First-principles data

With PBEsol, we obtain for ordered In0.125Ga0.625Al0.25Sb (space group R3m, no. 160) a bulk modulus of 50 GPa.
Calculations on NbWSi (space group Pnma, no. 62) with rVV10 (remark: doubtful: it includes the strain energy of another functional's geometry) yield an energy of formation of -0.33 eV/atom.
Calculations on fluorite-type PtSn2 with rev-vdW-DF2 yield an energy of formation of -0.32 eV/atom.
Calculations on calcium titanate-type MgAl2O4 (+1% axial strain along [001] at fixed cross-section) with r²SCANh yield a calculated smallest direct gap of 6.952 eV.
Calculations on Y5LuN6 (space group C2/m, no. 12) with r2SCAN (remark: doubtful) yield a mean electron mass of 0.20 m_e.
With MACE-MPA-0 (machine-learned potential), we obtain for Ag2PbCdCl6 (space group R3, no. 146) a volume of 27.1 Å³/atom.
With HSE06, we obtain for LiO (space group P42/mnm, no. 136) a volume of 9.7 Å³/atom. In experiments on LiO (P63/mmc), the volume is 8.37 Å³/atom (diffraction).
Calculations on CsNa2Bi (space group Fm-3m, no. 225) with SCAN yield a volume of 34.3 Å³/atom.
With M11-L, we obtain for K4CdAs2 (space group R-3m, no. 166) (lattice fixed to that of K4CdP2) a calculated smallest direct gap of 0.993 eV.
Calculations on ordered Mg0.75Cd0.25 (space group Fm-3m, no. 225) with PBEsol+SOC yield a density of states within about 0.2 eV of the Fermi level of 0.382 states/eV per atom.
With r2SCAN, we obtain for TiPdSn (space group P63/mmc, no. 194) a resistivity times mean free path, ρλ (along c) of 4.734 10⁻¹⁶ Ω m².
With HSE06, we obtain for CuGa3Sb2Se2 (space group P-4m2, no. 115) (lattice fixed to that of CuGa3As2Se2) a lowest optical phonon at the zone centre (negative if imaginary) of 33.35 cm⁻¹.
With r2SCAN, we obtain for Zr3Rh (space group Pm-3n, no. 223) an energy of formation of -0.33 eV/atom.
With r²SCAN+SOC, we obtain for ordered In0.625Al0.375P (space group Cm, no. 8) a calculated band gap of 1.81 eV.
With HSE06, we obtain for BaMgAu2Al2 (space group P-3m1, no. 164) a volume of 23.3 Å³/atom.
Calculations on Ca4AsSbO (space group I4mm, no. 107) ((100) biaxial strain, ε∥ = +1.6%, ε⊥ = 0) with PBEsol+D3 yield an energy relative to the unstrained cell of 4.797 meV/atom and a mean in-plane stress, positive in tension of 1.972 GPa.
Calculations on AgSb3O6 (space group P2/m, no. 10) (lattice fixed to that of AgBi3O6) with r2SCAN yield a calculated band gap of 0.00 eV.
With HSE06, we obtain for Ba2SSe (space group R-3m) (on the lattice of Pb2SSe) a calculated smallest direct gap of 2.513 eV.
Calculations on Cr3Si-type Nb3Si (under uniaxial strain of +0.5% in the [110] direction) with PBEsol yield a volume of 16.2 Å³/atom. Measurements on unstrained Nb3Si (Pm-3m) find a volume of 18.79 Å³/atom (diffraction).
Calculations on Ca2MgPd2 (space group Immm, no. 71) with SevenNet-0 (machine-learned potential) yield a volume of 23.1 Å³/atom.
With r2SCAN, we obtain for NbIr (space group P4/mmm) (+1.6% biaxial strain in the (110) plane) (remark: without LO-TO splitting) a top optical phonon of 198 cm-1.
With r2SCAN, we obtain for Ir4Pt (space group I4/m, no. 87) a density of states within about 0.4 eV of the Fermi level of 1.019 states/eV per atom.
Calculations on ordered Cd0.8Hg0.2Se0.2Te0.8 (space group R3m, no. 160) with r2SCAN (remark: doubtful: two programs disagree under PBEsol) yield a lattice thermal conductivity along the c axis at 300 K of 1.283 W/(m K).
With TASK, we obtain for BiTlSe3 (space group R3m) a hole mass (harmonic mean over directions) of 0.524 m_e.
With HSE06, we obtain for NiSn2 (space group I4/mcm, no. 140) a calculated band gap of 0.00 eV.
With r2SCAN, we obtain for Ti8Mo2CoNi (space group I4/mmm, no. 139) a density of 6.279 g/cm³, a mean distance to the nearest neighbour of 2.647 Å, a lattice constant a of 4.392 Å, a lattice constant c of 18.98 Å and a mean distance from the Co site to its 8 nearest neighbours of 2.619 Å.
With PBEsol+SOC, we obtain for Mn2CoIn (space group P4mm) a net moment of 1.91 μB/atom. Measurements on Mn2CoIn (F-43m) find a saturation moment per atom of 0.475 μB (polycrystal, 5 K, SQUID).
Calculations on ordered In0.2Ga0.4Al0.4Sb (space group Imm2, no. 44) with r2SCAN yield a mean electron mass of 0.05 m_e.
With PET-OMAD-S (machine-learned potential), we obtain for ZrAgSi (space group P-6m2, no. 187) a volume of 17.2 Å³/atom.
Calculations on Au3NbSe2Te2 (space group Cmm2, no. 35) (lattice fixed to that of Ag3NbSe2Te2) with LDA yield a calculated smallest direct gap of 1.050 eV.
Calculations on MgSnCl6 (space group R-3, no. 148) with r2SCAN yield a static permittivity of 8.7.
Calculations on ordered CsSnBr1.5ClI0.5 (space group Amm2, no. 38) with r2SCAN yield an energy of formation of -1.48 eV/atom.